DFT results

Crystal, Symmetry, System, Method, Remark, Result, experimental value
C3GeSi6, R3m, -, PET-OMat-S (machine-learned potential), -, E_f 0.29 eV/atom, -
KCdSbCl₆, #149, "biaxial ε_∥ = -1%, (0001) plane", optPBE-vdW, -, wavenumber of the lowest-lying optical phonon at the Brillouin zone centre (negative if imaginary) 25.22 cm^-1, -
Ta₂NbN₃, #190, -, PET-OMat-S (machine-learned potential), -, E_f -1.14 eV/atom, -
Lu₂AsO₂, #139, -, mBEEF, doubtful: it includes the strain energy of another functional's geometry, E_f -2.79 eV/atom, -
In4NP2Sb, P-4m2, -, r²SCAN, without LO-TO splitting, top zone-centre optical mode 378 cm^-1, -
Nb₃CuAu₂Zn₆, #65, uniaxially strained by -3.6% along [010], vdW-DF2, doubtful, ΔE vs. the undeformed cell 3.038 meV atom⁻¹, -
ordered CuBr₁.₅Cl₀.₅, #6, -, HSE06+D3(BJ), doubtful, E_f -0.62 eV/atom, -
Ga₄N₃P, #215, -, r²SCAN, -, E_f -0.39 eV/atom, -
CdClI, #156, -, r²SCAN, -, calculated bandgap 2.52 eV, -
Ta, Im-3m, -, r²SCAN, -, e-ph coupling constant 1.011; mean free path of electrons at room temperature 3.388 nm, electron–phonon coupling constant 0.78 (inversion of superconducting tunnelling spectra)
Ti₄Si₂CN, #164, -, r2SCAN-L, -, DOS within ~0.2 eV of E_F 0.414 states/eV per atom, -
Nb₃AlCN, #164, -, HSE, doubtful: it includes the strain energy of another functional's geometry, E_f -0.78 eV/atom, -
Ta2Pd, I4/mmm, -, N12, doubtful: the cell is unstable against strain in DFT, C11 315.0 GPa; C12 155.5 GPa; C13 158.5 GPa; C33 335.4 GPa; C44 84.74 GPa, -
SnSi₅C₆, #156, -, AM05, doubtful: it includes the strain energy of another functional's geometry, E_f 0.05 eV/atom, -
Hf₂TiInC, #123, -, HSE, -, DOS within ~0.2 eV of E_F 0.541 states/eV per atom, -
W₃Ge₅As, #5, -, GGA-PBEsol, -, bulk elastic modulus 185 GPa, -
ordered HgSe₀.₆Te₀.₄, #44, -, HSE, -, atomic volume 31.7 A^3/atom, -
RbKCaH₄, #107, +3.6% [001]/[100] shear strain, r²SCAN, -, low-frequency dielectric constant 10.8, -
1T-NbSe₂, -, -, HSE06+D3(BJ), -, atomic volume 19.9 A^3/atom, NbSe2 (P-6m2): volume 22.24 Å³/atom (diffraction)
HgSc₂Se₂Te₂, #5, -, GGA-PBEsol, -, θ_D from the mean sound velocity 123.3 K, -
Hf3Te, Pm-3m, -, LDA, -, DOS within ~0.2 eV of E_F 0.991 states/eV per atom; average v_F 3.954 10⁵ m/s, -
W3VC4, Cmm2, -, r²SCAN, -, DOS within ~0.2 eV of E_F 0.410 states/eV per atom, -
NbTiPd₂Cu₂Al₂, #115, -, GGA-PBEsol, -, E_f -0.45 eV/atom, -
Ti₂TaAu, #40, -, PBEsol+DMFT, -, maximum long-time d-shell magnetic moment in the paramagnetic phase 0.158 μ_B; largest instantaneous d-electron local moment 1.649 μ_B; quasiparticle mass enhancement factor m*/m_b 1.127, -
Lu₂Si₂O₇, #12, "biaxial ε_∥ = -1.5%, (100) plane", r²SCAN, -, atomic volume 12.3 A^3/atom, "unstrained Lu2Si2O7 (C2/m): volume 12.51 Å³/atom (293 K, diffraction)"
Al4P2AsSb, Amm2, -, GGA-PBEsol, doubtful, average high-frequency dielectric constant 9.764; n_∞ (orientational average) 3.125, -
AgCuFe2O4, P-6m2, -, r²SCAN, doubtful: it relaxed to a cell whose proportions differ from the given one's by over 8%, C44 14.20 GPa; largest local magnetic moment (spin contribution) 4.053 μ_B; Poisson's ratio ν_H in the Hill approximation 0.373, -
MgGeSbAsO₈, #8, -, r2SCAN+rVV10, doubtful, hole eff. mass (directional harmonic avg.) 1.627 m₀, -
MgCd4Se5, I-4, -, GGA-PBEsol, -, θ_D from the mean sound velocity 189.6 K, -
InFeB₂O₆, #148, uniaxially strained by +1% along [112̄0], TASK, not the ground state, largest local magnetic moment (spin contribution) 4.310 μ_B, -
AuS, #12, -, LDA, doubtful: it relaxed to a cell whose proportions differ from the given one's by over 8%, atomic volume 19.0 A^3/atom, -
Cd4SSe2Te, C2/m, -, r²SCAN, -, E_f -0.60 eV/atom, -